Relaxed structures from a DFT study of vanadium (V, which isn't a vacancy) on Ge's site in GeSe (Pnma)

They can include metastable forms and reference structures, such as a clean host or a free molecule. Learned potentials proposed many of the starting structures, and made any amorphous part.

A periodic cell (Ge47Se48V, charge -1, net moment 2 μB), relaxed in r2SCAN+rVV10:
96
Lattice="-10.9665 0 9.0978 10.9665 0 9.0978 0 11.3908 9.0978" pbc="T T T"
Se -1.57 0.947 2.488
Ge -1.334 2.927 4.135
Se 3.834 0.957 4.446
Ge 1.361 0.958 5.049
Ge 1.339 4.774 5.055
Ge -4.143 0.945 6.315
Se 1.618 2.861 6.753
Se 1.619 6.668 6.773
Se -1.639 0.942 6.878
Se -1.653 4.759 6.878
Ge 4.116 2.874 7.286
Ge -1.347 6.702 8.534
Ge -1.41 2.856 8.576
Se 3.904 0.954 8.994
Se 3.879 4.756 9.008
Se -7.767 0.955 9.111
Se -3.915 2.847 9.131
Se 7.334 2.754 9.14
Se -3.851 6.687 9.121
Ge 1.403 0.955 9.566
Ge 1.377 4.745 9.582
Ge 1.286 8.553 9.666
V -10.401 0.95 10.02
Ge -4.138 0.938 10.839
Ge 6.9 0.941 10.842
Ge 6.898 4.68 10.805
Ge -4.151 4.778 10.822
Ge -4.062 8.589 10.823
Se 1.639 2.841 11.278
Se 1.616 6.609 11.307
Se -1.638 0.935 11.362
Se -9.491 2.919 11.412
Se -1.65 4.749 11.376
Se 1.484 10.383 11.418
Se -1.605 8.53 11.456
Ge -6.98 2.845 11.806
Ge 3.995 10.465 11.802
Ge 4.135 2.848 11.868
Ge 4.117 6.643 11.874
Ge -6.86 6.659 11.878
Ge -1.381 2.844 13.068
Ge -1.371 6.595 13.145
Ge -1.331 10.356 13.236
Se 3.865 0.95 13.563
Se -3.887 2.859 13.605
Se 3.852 4.735 13.571
Se -7.137 4.755 13.56
Se 3.836 8.548 13.555
Se -7.124 8.562 13.577
Se 7.115 2.847 13.705
Se -3.877 6.633 13.677
Se 7.095 6.634 13.676
Se -3.851 10.434 13.705
Ge 1.358 0.952 14.086
Ge 1.337 4.764 14.11
Ge 1.347 8.528 14.144
Ge -4.192 0.936 15.266
Ge -4.064 4.716 15.39
Ge 6.813 4.753 15.394
Ge -4.15 8.519 15.392
Ge 6.901 8.548 15.386
Se -1.654 0.935 15.721
Se 1.578 2.86 15.775
Se 1.618 10.442 15.844
Se -1.582 4.684 15.928
Se 1.619 6.628 15.857
Se 9.38 8.577 15.941
Se -1.647 8.517 15.96
Ge 4.105 6.596 16.429
Ge -6.857 6.71 16.438
Ge 4.115 10.431 16.382
Ge 3.992 2.72 16.572
Ge -6.978 10.58 16.571
Ge -1.169 2.497 17.62
Ge -1.34 6.567 17.611
Ge 9.796 10.764 17.625
Ge -1.405 10.415 17.668
Se 3.88 8.543 18.102
Se 3.793 4.722 18.162
Se -3.846 6.581 18.202
Se -7.172 8.582 18.169
Se -3.913 10.43 18.218
Se 7.329 10.513 18.247
Ge 1.377 8.558 18.67
Ge 1.287 4.749 18.755
Ge -4.154 8.489 19.898
Se 1.612 6.694 20.396
Se 1.638 10.454 20.37
Se -1.613 4.745 20.54
Se -1.653 8.514 20.463
Ge 4.132 10.443 20.968
Ge -1.366 6.672 22.23
Ge -1.383 10.412 22.161
Se -3.89 10.407 22.703
Ge 1.323 8.532 23.223
Se 1.572 10.437 24.881

A periodic cell (Ge47Se48V, charge -2, net moment 3 μB), relaxed in r2SCAN+rVV10:
96
Lattice="-10.9665 0 9.0978 10.9665 0 9.0978 0 11.3908 9.0978" pbc="T T T"
Se -1.561 0.943 2.526
Ge -1.323 2.94 4.14
Se 3.855 0.963 4.459
Ge 1.378 0.959 5.045
Ge 1.355 4.781 5.051
Ge -4.134 0.972 6.324
Se 1.655 2.87 6.746
Se 1.637 6.676 6.772
Se -1.627 0.961 6.887
Se -1.636 4.76 6.876
Ge 4.16 2.88 7.282
Ge -1.324 6.735 8.505
Ge -1.398 2.872 8.582
Se 3.925 0.956 8.98
Se 3.904 4.76 9.005
Se -7.744 0.923 9.143
Se 7.412 2.78 9.132
Se -3.826 6.717 9.119
Se -3.897 2.865 9.15
Ge 1.424 0.96 9.544
Ge 1.402 4.747 9.582
Ge 1.301 8.562 9.711
V -10.391 0.869 10.096
Ge 6.895 0.993 10.798
Ge 6.923 4.665 10.778
Ge -4.118 4.817 10.83
Ge -4.007 8.656 10.791
Ge -4.116 0.952 10.859
Se 1.658 2.836 11.264
Se 1.649 6.589 11.323
Se -1.618 0.945 11.37
Se -9.488 2.913 11.407
Se -1.626 4.785 11.393
Se -1.578 8.591 11.433
Se 1.559 10.338 11.51
Ge -6.981 2.835 11.793
Ge 4.155 2.841 11.865
Ge 4.153 6.623 11.896
Ge -6.863 6.666 11.851
Ge 4.059 10.431 11.863
Ge -1.374 2.874 13.073
Ge -1.392 6.62 13.201
Ge -1.345 10.365 13.251
Se -7.129 4.762 13.538
Se 3.871 0.947 13.556
Se -3.879 2.876 13.579
Se 3.861 4.712 13.583
Se -3.926 6.73 13.567
Se 3.884 8.506 13.609
Se -7.128 8.569 13.556
Se 7.119 2.863 13.714
Se 7.096 6.631 13.676
Se -3.865 10.472 13.707
Ge 1.36 0.945 14.106
Ge 1.342 4.749 14.132
Ge 1.377 8.526 14.13
Ge -4.094 0.986 15.312
Ge -4.07 4.803 15.297
Ge 6.829 4.764 15.403
Ge -4.176 8.549 15.358
Ge 6.942 8.553 15.398
Se -1.561 0.999 15.697
Se -1.618 4.846 15.682
Se 1.587 2.849 15.807
Se 1.63 10.44 15.841
Se 1.634 6.617 15.869
Se -1.666 8.576 15.942
Se 9.397 8.566 15.91
Ge 4.125 6.576 16.431
Ge -6.833 6.716 16.439
Ge 4.133 10.427 16.363
Ge 4.008 2.695 16.603
Ge -6.952 10.573 16.586
Ge -1.342 6.563 17.488
Ge -0.95 2.52 17.689
Ge -1.404 10.433 17.67
Ge 9.842 10.949 17.66
Se 3.896 8.542 18.086
Se 3.813 4.706 18.173
Se -3.827 6.584 18.189
Se -7.154 8.578 18.176
Se -3.903 10.441 18.229
Se 7.372 10.588 18.195
Ge 1.285 4.739 18.739
Ge 1.39 8.558 18.652
Ge -4.125 8.482 19.896
Se 1.651 10.46 20.347
Se 1.609 6.698 20.382
Se -1.632 8.521 20.472
Se -1.594 4.756 20.551
Ge 4.149 10.448 20.953
Ge -1.365 6.681 22.248
Ge -1.365 10.422 22.175
Se -3.86 10.438 22.735
Ge 1.322 8.539 23.229
Se 1.596 10.433 24.892

A periodic cell (Ge47Se48V, charge +1, net moment 2 μB), relaxed in r2SCAN+rVV10:
96
Lattice="-10.9665 0 9.0978 10.9665 0 9.0978 0 11.3908 9.0978" pbc="T T T"
Se -1.538 0.931 2.357
Ge -1.353 2.899 4.052
Se 3.805 0.961 4.408
Ge 1.318 0.96 5.027
Ge 1.318 4.772 5.028
Ge -4.166 0.924 6.262
Se 1.596 2.862 6.72
Se 1.593 6.671 6.722
Se -1.663 0.931 6.844
Se -1.66 4.742 6.862
Ge 4.092 2.876 7.277
Ge -1.421 2.828 8.554
Ge -1.377 6.63 8.577
Se 3.86 0.963 8.981
Se 3.83 4.764 8.985
Se -7.745 0.967 9.071
Se -3.94 2.814 9.101
Se 7.206 2.799 9.121
Se -3.89 6.636 9.105
Ge 1.357 0.956 9.551
Ge 1.331 4.744 9.566
Ge 1.273 8.531 9.626
V -10.289 0.969 9.941
Ge -4.189 0.916 10.806
Ge 6.903 0.926 10.808
Ge -4.199 4.723 10.798
Ge 6.822 4.717 10.799
Ge -4.152 8.527 10.812
Se 1.608 2.848 11.261
Se 1.605 6.62 11.284
Se -1.686 0.924 11.36
Se -9.507 2.921 11.352
Se -1.687 4.721 11.358
Se -1.659 8.498 11.405
Se 1.471 10.394 11.358
Ge -6.997 2.848 11.787
Ge 4.111 2.859 11.844
Ge -6.875 6.661 11.847
Ge 3.985 10.479 11.775
Ge 4.112 6.651 11.851
Ge -1.392 2.824 13.051
Ge -1.377 6.586 13.085
Ge -1.338 10.345 13.147
Se 3.842 0.955 13.54
Se -7.154 4.749 13.526
Se -7.14 8.56 13.549
Se 3.835 8.56 13.524
Se -3.899 2.837 13.619
Se 3.842 4.743 13.551
Se -3.857 10.421 13.648
Se 7.1 2.828 13.654
Se -3.873 6.595 13.687
Se 7.105 6.647 13.696
Ge 1.336 0.96 14.054
Ge 1.333 4.772 14.079
Ge 1.339 8.541 14.11
Ge -4.239 0.925 15.286
Ge -4.148 4.684 15.375
Ge 6.805 4.726 15.371
Ge -4.166 8.517 15.359
Ge 6.818 8.552 15.38
Se -1.715 0.927 15.814
Se 1.539 2.865 15.756
Se 1.598 6.641 15.816
Se 1.602 10.446 15.811
Se -1.666 8.504 15.947
Se -1.61 4.681 15.969
Se 9.351 8.565 15.978
Ge 4.087 6.617 16.405
Ge -6.884 6.7 16.404
Ge 4.097 10.445 16.379
Ge 3.972 2.755 16.522
Ge -7.005 10.569 16.527
Ge -1.306 2.73 17.542
Ge 9.653 10.521 17.548
Ge -1.409 10.42 17.64
Ge -1.372 6.621 17.663
Se 3.775 4.738 18.134
Se 3.841 8.549 18.084
Se -7.198 8.576 18.127
Se -3.889 6.609 18.188
Se -3.928 10.419 18.196
Se 7.2 10.442 18.225
Ge 1.277 4.781 18.709
Ge 1.339 8.566 18.656
Ge -4.195 8.507 19.889
Se 1.589 6.691 20.375
Se 1.607 10.456 20.358
Se -1.66 4.749 20.499
Se -1.687 8.521 20.453
Ge 4.107 10.45 20.941
Ge -1.39 10.416 22.144
Ge -1.364 6.655 22.178
Se -3.895 10.406 22.723
Ge 1.316 8.539 23.176
Se 1.532 10.442 24.855

A periodic cell (Ge47Se48V, charge +1, net moment 2 μB), relaxed in r2SCAN+rVV10:
96
Lattice="-10.9665 0 9.0978 10.9665 0 9.0978 0 11.3908 9.0978" pbc="T T T"
Se -1.468 0.933 2.362
Ge -1.295 2.904 4.066
Se 3.848 0.959 4.444
Ge 1.362 0.957 5.07
Ge 1.36 4.765 5.072
Ge -4.117 0.925 6.27
Se 1.633 2.853 6.767
Se 1.627 6.662 6.772
Se -1.615 0.926 6.859
Se -1.61 4.737 6.879
Ge 4.133 2.869 7.325
Ge -1.378 2.821 8.573
Ge -1.338 6.623 8.603
Se 3.904 0.96 9.029
Se 3.877 4.76 9.031
Se -7.673 0.968 9.128
Se -3.9 2.811 9.131
Se -3.854 6.632 9.139
Se 7.242 2.807 9.17
Ge 1.403 0.956 9.611
Ge 1.375 4.737 9.617
Ge 1.321 8.519 9.655
V -10.216 0.971 9.933
Ge -4.146 0.922 10.844
Ge -4.161 4.716 10.828
Ge 6.865 4.729 10.849
Ge 6.959 0.93 10.857
Ge -4.113 8.518 10.855
Se 1.645 2.849 11.319
Se 1.633 6.618 11.329
Se -1.64 0.93 11.4
Se -9.464 2.913 11.377
Se -1.643 4.713 11.392
Se -1.611 8.486 11.421
Se 1.503 10.397 11.375
Ge -6.949 2.844 11.82
Ge 4.02 10.471 11.815
Ge 4.148 2.855 11.905
Ge 4.141 6.649 11.906
Ge -6.835 6.659 11.903
Ge -1.357 2.825 13.094
Ge -1.329 6.577 13.111
Ge -1.272 10.337 13.154
Se 3.892 0.952 13.606
Se -7.11 4.738 13.572
Se 3.885 4.74 13.615
Se -7.094 8.56 13.609
Se 3.866 8.565 13.57
Se -3.864 2.843 13.664
Se 7.153 2.828 13.666
Se -3.827 6.598 13.723
Se 7.142 6.644 13.724
Se -3.796 10.422 13.66
Ge 1.38 0.956 14.118
Ge 1.369 4.766 14.132
Ge 1.369 8.543 14.175
Ge -4.214 0.93 15.324
Ge -4.103 4.694 15.417
Ge 6.854 4.721 15.396
Ge -4.113 8.53 15.382
Ge 6.85 8.55 15.406
Se 1.576 2.862 15.821
Se -1.682 0.926 15.861
Se 1.63 6.638 15.873
Se 1.633 10.451 15.872
Se -1.563 4.684 16.009
Se -1.617 8.514 15.98
Se 9.389 8.564 16.011
Ge -6.843 6.691 16.445
Ge 4.136 10.446 16.422
Ge 4.125 6.625 16.45
Ge 4.018 2.757 16.57
Ge -6.956 10.565 16.575
Ge -1.276 2.73 17.58
Ge 9.674 10.512 17.592
Ge -1.337 6.628 17.704
Ge -1.372 10.426 17.674
Se 3.892 8.553 18.133
Se 3.826 4.743 18.18
Se -3.854 6.613 18.225
Se -7.146 8.57 18.171
Se -3.895 10.427 18.23
Se 7.226 10.441 18.271
Ge 1.39 8.571 18.709
Ge 1.325 4.793 18.751
Ge -4.157 8.518 19.925
Se 1.625 6.692 20.43
Se 1.648 10.455 20.416
Se -1.607 4.763 20.522
Se -1.642 8.536 20.485
Ge 4.153 10.449 21.002
Ge -1.321 6.67 22.206
Ge -1.354 10.424 22.185
Se -3.864 10.412 22.761
Ge 1.359 8.54 23.239
Se 1.568 10.444 24.928

A periodic cell (Ge23Se24V, charge +1, net moment 2 μB), relaxed in r2SCAN+rVV10 with forces of up to 0.12 eV/Å left:
48
Lattice="0 -3.7969 -9.0978 0 -11.3908 0 -10.9665 0 -4.5489" pbc="T T T"
Se -9.38 -12.448 -11.834
Se -9.363 -4.634 -11.717
Se -9.27 -8.532 -11.537
Ge -7.025 -12.343 -10.894
Ge -6.845 -8.512 -10.844
Ge -6.954 -4.654 -10.812
Ge -1.35 -12.316 -9.549
Ge -1.319 -8.535 -9.515
Ge -1.396 -4.719 -9.496
Se -7.261 -10.442 -9.207
Se -7.171 -6.589 -9.163
Se -3.831 -12.339 -9.061
Se -7.407 -2.761 -9.147
Se -3.813 -8.552 -9.04
Se -3.877 -4.757 -9.035
Ge -9.683 -10.393 -8.477
Ge -9.615 -6.614 -8.528
Ge -9.87 -2.86 -8.403
Ge -4.119 -10.451 -7.366
Ge -4.189 -2.841 -7.37
Ge -4.118 -6.675 -7.339
Se -1.64 -10.441 -6.767
Se -1.622 -6.632 -6.761
Se -9.241 -4.743 -6.844
Se -1.711 -2.814 -6.785
Se -9.201 -8.591 -6.742
Se -9.281 -12.144 -6.632
Ge -6.756 -12.31 -6.284
Ge -6.609 -8.437 -6.286
Ge -6.699 -4.66 -6.302
Ge -1.28 -12.329 -5.102
Ge -1.258 -8.54 -5.086
Ge -1.239 -4.693 -5.145
Se -6.855 -10.371 -4.631
Se -7.008 -6.562 -4.607
Se -7.046 -2.795 -4.599
Se -3.719 -12.341 -4.454
V -9.267 -10.447 -4.538
Se -3.708 -8.557 -4.451
Se -3.665 -4.762 -4.463
Ge -9.529 -6.58 -4.204
Ge -9.561 -2.851 -4.125
Ge -4.066 -10.46 -2.756
Ge -4.044 -6.662 -2.778
Ge -4.063 -2.875 -2.808
Se -1.617 -10.443 -2.132
Se -1.589 -6.623 -2.14
Se -1.615 -2.826 -2.087

A periodic cell (Ge23Se24V, charge -2, net moment 3 μB), relaxed in r2SCAN+rVV10 with forces of up to 0.12 eV/Å left:
48
Lattice="0 -3.7969 -9.0978 0 -11.3908 0 -10.9665 0 -4.5489" pbc="T T T"
Se -9.44 -12.407 -11.661
Se -9.482 -4.661 -11.604
Se -9.386 -8.536 -11.491
Ge -7.004 -12.328 -10.962
Ge -6.917 -8.497 -10.912
Ge -7.024 -4.689 -10.896
Ge -1.001 -4.273 -9.45
Se -7.205 -10.427 -9.245
Se -7.186 -6.595 -9.193
Se -7.308 -2.788 -9.203
Se -3.781 -8.615 -9.111
Se -3.55 -12.514 -9.048
Se -3.562 -4.718 -9.013
Ge -9.637 -10.442 -8.552
Ge -9.645 -6.651 -8.559
Ge -9.747 -2.775 -8.455
Ge -4.043 -10.577 -7.481
Ge -4.011 -6.672 -7.416
Ge -4.17 -2.914 -7.355
Se -9.315 -4.739 -6.888
Se -9.18 -12.21 -6.773
Se -9.233 -8.631 -6.811
Se -1.654 -10.512 -6.726
Se -1.641 -6.681 -6.653
Se -1.776 -2.974 -6.529
Ge -6.795 -4.686 -6.255
Ge -6.588 -12.312 -6.196
Ge -6.62 -8.512 -6.201
Ge -1.415 -12.413 -5.009
Ge -1.427 -8.598 -5.026
Se -7.073 -10.42 -4.602
Se -7.18 -6.612 -4.605
Se -4.022 -4.865 -4.554
Ge -1.503 -4.813 -4.634
Se -7.195 -2.821 -4.574
Se -3.911 -12.402 -4.508
Se -3.924 -8.636 -4.514
V -9.622 -10.435 -4.438
Ge -9.723 -6.646 -4.103
Ge -9.775 -2.817 -4.068
Ge -4.16 -10.532 -2.782
Ge -4.168 -6.744 -2.799
Ge -4.186 -2.97 -2.842
Se -1.625 -10.513 -2.414
Se -1.706 -6.71 -2.385
Se -1.731 -2.937 -2.393
Ge -1.354 -4.808 -0.768
Ge -1.002 -9.05 -0.445

A periodic cell (Ge47Se48V, charge -2, net moment 3 μB), relaxed in r2SCAN+rVV10:
96
Lattice="-10.9665 0 9.0978 10.9665 0 9.0978 0 11.3908 9.0978" pbc="T T T"
Se -1.733 0.949 2.502
Ge -1.386 2.87 4.113
Se 3.829 0.96 4.376
Ge 1.346 0.954 4.99
Ge 1.327 4.752 5.036
Ge -4.148 0.944 6.325
Se 1.634 2.836 6.721
Se -1.638 4.735 6.847
Se 1.623 6.619 6.79
Se -1.641 0.945 6.871
Ge 4.142 2.862 7.301
Ge -1.336 6.733 8.44
Ge -1.354 2.859 8.559
Se 3.88 0.956 9.006
Se 3.877 4.727 9.027
Se -7.035 0.965 9.061
Se 7.319 2.711 9.121
Se -3.851 2.865 9.13
Se -3.832 6.704 9.104
V -9.611 0.963 9.254
Ge 1.375 0.956 9.588
Ge 1.355 4.738 9.599
Ge 1.295 8.541 9.585
Ge -4.115 0.941 10.835
Ge 6.765 0.932 10.829
Ge 6.93 4.63 10.773
Ge -4.102 4.809 10.818
Ge -4.035 8.632 10.789
Se -9.44 2.793 11.135
Se 1.522 10.518 11.132
Se 1.618 2.84 11.301
Se 1.589 6.621 11.311
Se -1.613 0.942 11.374
Se -1.615 4.774 11.402
Se -1.588 8.571 11.441
Ge -6.966 2.856 11.747
Ge 3.999 10.456 11.742
Ge 4.117 2.862 11.922
Ge 4.079 6.619 11.895
Ge -6.895 6.687 11.902
Ge -1.394 2.849 13.105
Ge -1.402 6.626 13.176
Ge -1.382 10.415 13.2
Se -7.152 4.734 13.526
Se 3.814 8.575 13.516
Se 3.847 0.956 13.615
Se -3.894 2.849 13.607
Se 3.794 4.732 13.641
Se 7.039 6.578 13.594
Se -3.921 6.677 13.607
Se -7.188 8.568 13.647
Se 7.071 2.849 13.73
Se -3.896 10.427 13.733
Ge 1.327 8.549 14.117
Ge 1.349 0.958 14.244
Ge 1.269 4.733 14.289
Ge -4.086 0.93 15.317
Ge -4.029 4.757 15.335
Ge 6.927 8.493 15.328
Ge 6.81 4.764 15.39
Ge -4.161 8.504 15.387
Se -1.566 0.942 15.711
Se -1.579 4.782 15.784
Se 9.373 8.486 15.779
Se 1.625 10.458 15.818
Se 1.623 6.686 15.877
Se -1.645 8.544 15.932
Se 1.687 2.76 16.024
Ge -6.813 6.644 16.433
Ge 4.158 6.663 16.428
Ge 4.135 10.456 16.389
Ge 4.252 2.861 16.503
Ge -6.719 10.456 16.506
Ge -1.336 6.552 17.533
Ge -1.367 10.411 17.656
Ge -1.067 2.377 17.763
Ge 9.915 10.898 17.761
Se 3.881 4.795 18.148
Se 3.885 8.581 18.116
Se -3.837 6.558 18.181
Se -7.099 8.521 18.151
Se -3.864 10.407 18.224
Se 7.315 10.54 18.23
Ge 1.313 4.773 18.68
Ge 1.366 8.565 18.691
Ge -4.114 8.449 19.9
Se 1.583 6.688 20.413
Se 1.629 10.458 20.394
Se -1.589 4.699 20.524
Se -1.629 8.5 20.485
Ge 4.122 10.437 21.027
Ge -1.401 10.416 22.193
Ge -1.405 6.641 22.255
Se -3.899 10.407 22.701
Ge 1.252 8.573 23.401
Se 1.678 10.547 25.135

A periodic cell (Ge23Se24V, net moment 3 μB), relaxed in r2SCAN+rVV10 with forces of up to 0.22 eV/Å left:
48
Lattice="0 -3.7969 -9.0978 0 -11.3908 0 -10.9665 0 -4.5489" pbc="T T T"
Se -9.372 -12.411 -11.687
Se -9.415 -4.672 -11.633
Se -9.317 -8.546 -11.495
Ge -6.973 -12.337 -10.903
Ge -6.88 -8.501 -10.857
Ge -6.982 -4.687 -10.846
Ge -1.36 -12.404 -9.574
Ge -1.37 -4.767 -9.564
Ge -1.325 -8.58 -9.535
Se -7.21 -10.428 -9.198
Se -7.176 -6.598 -9.161
Se -7.307 -2.797 -9.162
Se -3.837 -4.817 -9.052
Se -3.828 -12.405 -9.036
Se -3.823 -8.602 -9.044
Ge -9.628 -10.438 -8.509
Ge -9.627 -6.635 -8.524
Ge -9.734 -2.807 -8.423
Ge -4.158 -10.505 -7.37
Ge -4.152 -6.718 -7.355
Ge -4.176 -2.925 -7.354
Se -9.26 -4.754 -6.854
Se -9.244 -8.623 -6.76
Se -1.691 -2.879 -6.757
Se -9.184 -12.216 -6.724
Se -1.684 -10.489 -6.749
Se -1.665 -6.692 -6.744
Ge -6.629 -12.322 -6.263
Ge -6.67 -8.511 -6.254
Ge -6.754 -4.696 -6.254
Ge -1.299 -12.379 -5.085
Ge -1.31 -8.592 -5.064
Ge -1.262 -4.769 -5.107
Se -6.981 -10.43 -4.644
Se -7.066 -6.609 -4.581
Se -7.102 -2.814 -4.57
Se -3.772 -12.419 -4.478
V -9.495 -10.448 -4.461
Se -3.773 -8.592 -4.467
Se -3.723 -4.821 -4.45
Ge -9.573 -6.637 -4.114
Ge -9.615 -2.845 -4.075
Ge -4.163 -10.518 -2.805
Ge -4.099 -6.717 -2.771
Ge -4.102 -2.931 -2.793
Se -1.685 -10.496 -2.181
Se -1.626 -6.697 -2.132
Se -1.628 -2.878 -2.126

A periodic cell (Ge47Se48V, net moment 3 μB), relaxed in r2SCAN+rVV10:
96
Lattice="-10.9665 0 9.0978 10.9665 0 9.0978 0 11.3908 9.0978" pbc="T T T"
Se -1.617 0.951 2.308
Ge -1.327 2.853 4.001
Se 3.84 0.961 4.418
Ge 1.359 0.96 5.033
Ge 1.341 4.747 5.069
Ge -4.111 0.951 6.287
Se 1.608 2.842 6.765
Se 1.615 6.619 6.821
Se -1.614 0.952 6.865
Se -1.605 4.754 6.865
Ge 4.105 2.848 7.358
Ge -1.34 2.853 8.566
Ge -1.345 6.643 8.59
Se -6.972 0.967 9.067
Se 3.861 0.96 9.074
Se 3.856 4.734 9.072
Se -3.859 6.648 9.139
Se 7.104 2.846 9.164
Se -3.846 2.854 9.15
V -9.472 0.967 9.304
Ge 1.365 8.535 9.636
Ge 1.36 0.957 9.662
Ge 1.352 4.737 9.67
Ge -4.132 4.751 10.85
Ge 6.84 0.948 10.88
Ge -4.117 0.952 10.863
Ge 6.84 4.755 10.861
Ge -4.128 8.53 10.857
Se -9.405 2.794 11.164
Se 1.56 10.528 11.16
Se -1.606 0.952 11.43
Se 1.616 2.845 11.376
Se -1.623 4.747 11.43
Se 1.604 6.633 11.37
Se -1.618 8.537 11.415
Ge -6.933 2.862 11.804
Ge 4.034 10.46 11.795
Ge 4.113 2.869 11.972
Ge 4.096 6.637 11.952
Ge -6.872 6.68 11.962
Ge -1.371 2.845 13.14
Ge -1.356 6.644 13.125
Ge -1.328 10.442 13.103
Se -7.134 4.73 13.583
Se 3.835 8.589 13.571
Se 3.868 0.96 13.674
Se -3.883 2.856 13.681
Se 7.125 2.855 13.691
Se 3.821 4.744 13.696
Se -3.858 6.638 13.711
Se 7.103 6.649 13.697
Se -7.15 8.57 13.704
Se -3.843 10.438 13.69
Ge 1.345 8.568 14.16
Ge 1.379 0.96 14.3
Ge 1.318 4.737 14.321
Ge -4.183 0.947 15.362
Ge -4.113 4.735 15.41
Ge 6.855 4.744 15.404
Ge -4.114 8.548 15.406
Ge 6.846 8.552 15.395
Se 1.612 6.694 15.912
Se 1.609 10.468 15.862
Se -1.676 0.946 15.952
Se -1.597 4.726 15.996
Se -1.609 8.538 15.971
Se 9.363 8.561 15.985
Se 1.688 2.762 16.085
Ge 4.257 2.883 16.512
Ge -6.832 6.632 16.47
Ge 4.13 6.689 16.463
Ge -6.711 10.444 16.514
Ge 4.105 10.466 16.455
Ge -1.38 2.818 17.677
Ge -1.35 6.649 17.696
Ge -1.339 10.442 17.669
Ge 9.577 10.456 17.68
Se 3.89 4.808 18.183
Se -3.865 6.641 18.238
Se -7.078 8.514 18.187
Se 3.859 8.579 18.171
Se -3.845 10.443 18.246
Se 7.094 10.442 18.26
Ge 1.365 4.785 18.734
Ge 1.355 8.571 18.767
Ge -4.136 8.544 19.941
Se -1.616 4.76 20.509
Se 1.603 6.679 20.472
Se -1.627 8.551 20.521
Se 1.617 10.459 20.476
Ge 4.113 10.441 21.075
Ge -1.361 6.655 22.217
Ge -1.374 10.447 22.236
Se -3.887 10.438 22.77
Ge 1.314 8.572 23.423
Se 1.689 10.546 25.186

A periodic cell (Ge23Se24V, charge +1, net moment 2 μB), relaxed in HSE06:
48
Lattice="0 -3.7969 -9.0978 0 -11.3908 0 -10.9665 0 -4.5489" pbc="T T T"
Ge -9.682 -10.424 -13.066
Ge -9.719 -6.647 -13.043
V -10.287 -14.236 -12.784
Se -9.417 -12.265 -11.374
Se -9.262 -8.529 -11.408
Se -9.412 -4.799 -11.349
Ge -6.952 -12.274 -10.955
Ge -6.947 -4.646 -10.971
Ge -6.781 -8.475 -10.883
Ge -1.285 -8.567 -9.534
Se -7.147 -2.785 -9.272
Se -7.093 -10.384 -9.214
Se -7.014 -6.543 -9.232
Se -3.676 -12.404 -9.002
Se -3.759 -8.583 -9.014
Se -3.621 -4.777 -9.043
Ge -9.56 -10.396 -8.692
Ge -9.484 -6.604 -8.7
Ge -9.58 -2.842 -8.644
Ge -4.097 -6.673 -7.371
Ge -4.021 -2.921 -7.368
Ge -4.108 -10.5 -7.343
Se -9.303 -12.305 -7.03
Se -9.312 -8.486 -7
Se -9.256 -4.724 -6.982
Se -1.634 -10.437 -6.736
Se -1.635 -6.674 -6.732
Se -1.537 -2.86 -6.709
Ge -6.925 -12.205 -6.151
Ge -6.826 -4.7 -6.24
Ge -6.935 -8.625 -6.15
Ge -1.224 -12.289 -5.054
Ge -1.186 -4.808 -5.05
Ge -1.329 -8.558 -5.032
Se -3.731 -12.423 -4.553
Se -7.742 -10.432 -4.571
Se -7.237 -6.611 -4.59
Se -7.274 -2.804 -4.58
Se -3.812 -8.575 -4.521
Se -3.663 -4.797 -4.432
Ge -4.189 -10.527 -2.903
Ge -4.111 -6.711 -2.792
Ge -4.035 -2.883 -2.803
Se -1.728 -10.462 -2.323
Se -1.63 -6.691 -2.129
Se -1.558 -2.846 -2.143
Ge -1.281 -8.652 -0.606
Ge -1.226 -0.875 -0.622

A periodic cell (Ge23Se24V, net moment 3 μB), relaxed in HSE06:
48
Lattice="0 -3.7969 -9.0978 0 -11.3908 0 -10.9665 0 -4.5489" pbc="T T T"
Ge -9.649 -10.415 -13.075
Ge -9.687 -6.636 -13.058
V -10.315 -14.215 -12.801
Se -9.432 -12.254 -11.379
Se -9.281 -8.526 -11.414
Se -9.42 -4.789 -11.373
Ge -6.947 -12.31 -10.958
Ge -6.925 -4.671 -10.974
Ge -6.787 -8.496 -10.877
Ge -1.256 -8.557 -9.52
Se -7.141 -2.811 -9.259
Se -7.11 -10.418 -9.222
Se -7.042 -6.58 -9.214
Se -3.664 -12.41 -9.007
Se -3.742 -8.572 -9.018
Se -3.598 -4.763 -9.04
Ge -9.561 -10.401 -8.678
Ge -9.508 -6.61 -8.712
Ge -9.573 -2.858 -8.68
Ge -4.114 -10.492 -7.352
Ge -4.092 -6.663 -7.365
Ge -4.031 -2.915 -7.367
Se -9.316 -12.351 -7.034
Se -9.328 -8.489 -6.98
Se -9.263 -4.736 -6.987
Se -1.65 -10.436 -6.722
Se -1.632 -6.677 -6.735
Se -1.542 -2.859 -6.707
Ge -6.858 -4.698 -6.256
Ge -6.959 -12.183 -6.175
Ge -6.959 -8.624 -6.178
Ge -1.243 -12.293 -5.042
Ge -1.349 -8.553 -5.019
Ge -1.177 -4.82 -5.05
Se -7.778 -10.425 -4.581
Se -7.214 -6.62 -4.6
Se -7.257 -2.79 -4.604
Se -3.746 -12.421 -4.536
Se -3.834 -8.563 -4.512
Se -3.65 -4.773 -4.4
Ge -4.18 -10.515 -2.883
Ge -4.098 -6.698 -2.775
Ge -4.027 -2.863 -2.761
Se -1.696 -10.448 -2.334
Se -1.598 -6.687 -2.117
Se -1.525 -2.838 -2.134
Ge -1.266 -8.655 -0.602
Ge -1.2 -0.852 -0.629
